InCo<sub>2</sub>Ta (P4/mmm); PBEsol+DMFT; calculated band gap 0.0 eV
Y4SiPTe2 (Imma); DFT (r2SCAN); formation energy -1.5 eV/atom
rock-salt lanthanum monosulfide (Fm-3m); hybrid DFT (HSE06); volume 25 Å³/atom [expt.: volume = 24.24 Å³/atom (diffraction)]
Ni<sub>3</sub>CoPt<sub>4</sub>Mn (Imm2), biaxially strained by +3% in the (001) plane, cell otherwise fixed; hybrid DFT (HSE06); magnetic moment 1.2 μB/atom